Computed values

Crystal	Space group	Case	Theory	Remark	Result	lab value
trigonal Nb₂ZrSnS₈	P3m1	-	rev-vdW-DF2	-	DOS within ~0.4 eV of E_F 0.356 states/eV per atom	-
La5Se4S	I4/mmm	-	HISS	-	DOS within ~0.2 eV of E_F 0.450 states/eV per atom	-
tetragonal Pd₂SrGe₂	I4/mmm	-	r2SCAN+rVV10	-	calculated energy gap 0.00 eV	band gap 0 eV (a metal, no gap)
orthorhombic SnCa₂Se₄	Pbam	-	HSEsol	-	calculated lowest direct bandgap 0.925 eV	-
Mn3Ga	-	(10-10) film, about 9 Å thick, with Al for the outermost Ga	HSE06	doubtful: the result may owe much to the strain of another method's geometry	work function 4.53 eV	-
hexagonal Co₉Fe	P6̄m2	C at the Co position (C_Co) (site 2 of 5), 2.78% C substitution	PBEsol	-	DOS within ~0.4 eV of E_F 1.129 states/eV per atom; spin polarization ratio near the Fermi energy -34.34 %; cell spin magnetic moment 61.83 Bohr magnetons; highest spin moment of any atom 2.216 Bohr magnetons	-
copper molybdate-III	P1̄	Pd at the Cu position (Pd_Cu), 1 in every 4 substituted	PBEsol	not the ground state	DOS within ~0.4 eV of E_F 0.273 states/eV per atom; spin polarization ratio near the Fermi energy -14.68 %; cell spin magnetic moment 2.949 Bohr magnetons; highest spin moment of any atom 0.572 Bohr magnetons	-
6H-FeBaO₃	P6₃/mmc	-	r2SCAN+rVV10	-	DOS within ~0.4 eV of E_F 0.232 states/eV per atom; spin polarization ratio near the Fermi energy -90.76 %; highest spin moment of any atom 3.768 Bohr magnetons	-
Pd2Au3CuSn6	P-3m1	(10-10) surface, 10.9 Å film	PBEsol	-	DOS within ~0.2 eV of E_F 0.494 states/eV per atom	-
TiNbWAl9	Cm	-	r²SCAN	-	unit-cell parameter a 9.275 angstrom; unit cell dimension b 3.806 angstrom; c 11.40 angstrom	-
orthorhombic BiGaO₄	Cmmm	-	r²SCAN	-	unit-cell parameter a 6.566 angstrom; unit cell dimension b 6.697 angstrom; c 3.227 angstrom; mass per unit volume 8.021 g/cm3; mean nearest-neighbor separation 2.004 angstrom; average distance from Ga to its 6 nearest neighbors 2.002 angstrom	-
orthorhombic YTeBr	Pmmn	2D form, 1 monolayer	r2SCAN+rVV10	-	conduction band minimum below the vacuum level 3.96 eV	-
triclinic RhY₃Si₃	P1̄	neutral missing Y atom (v_Y) (16-fold site), pure-element reservoirs, 28-atom supercell	HSE06	doubtful: it includes the strain energy of another functional's geometry	defect formation energy 4.05 eV	-
orthorhombic Sn₂ZnIn₂Mg	Ibam	-	r2SCAN+rVV10	-	DOS within ~0.4 eV of E_F 0.346 states/eV per atom	-
monoclinic Al₂InSb₃ (100) surface	C2	6.7 Å thick	PBEsol+D3	-	VBM depth below vacuum 4.74 eV	-
Pt₅Cr	-	(010) slab, roughly 12 Å in thickness, outermost Pt sites occupied by Au	PBEsol	-	work function 5.03 eV	-
cubic GaCo₂Ir (110) surface	F4̄3m	6.2 Å thick	HSE12s	-	work function 4.72 eV	-
monoclinic ZrCu₂Tl₂S₄ (010) surface	C2/m	7.4 Å thick	vdW-DF3-opt2	doubtful: it includes the strain energy of another functional's geometry	surface energy 0.58 J/m²	-
tetragonal manganese aluminum (MnAl)	P4/mmm	Pt at the Al position (Pt_Al), 1 in every 16 substituted	r²SCAN	doubtful: it includes the strain energy of another functional's geometry	ΔE_sub -0.74 eV	-
MgCu5	-	(110) film, about 10 Å thick ({311} on the underlying cubic axes), with Ag for the outermost Cu	PBEsol	-	DOS within ~0.2 eV of E_F 0.325 states/eV per atom	-
AgZn2Ga	P4/mmm	-	HISS	-	DOS within ~0.2 eV of E_F 0.216 states/eV per atom	-
RhPtNiGa	F-43m	(110) surface, 4.2 Å film	N12	-	work function 4.66 eV	-
HP-clinoenstatite magnesium metasilicate	-	Bi at the Si position (Bi_Si), 1 in every 8 substituted	HSE06	-	ΔE_sub 8.18 eV	-
Cs2PdSb2	Cmcm	(010) surface, 22.6 Å film	r²SCAN	-	conduction band minimum below the vacuum level 1.39 eV	-